DFT results

Sr3Pd2Sn3 (C2/m), (010) surface, 11.7 Å film; hybrid DFT (HSE06); calculated bandgap energy 0.00 eV
CoAu3Al6 (P3m1, trigonal); hybrid DFT (HSE06); calculated bandgap energy 0.00 eV
Au3In (Pmmn, orthorhombic); vdW-DF-cx; calculated bandgap energy 0.00 eV
BaNb2O6 (C2/m); TASK; calculated bandgap energy 4.45 eV [experiment: BaNb2O6 (C2221): band gap 3.77 eV (powder, diffuse reflectance)]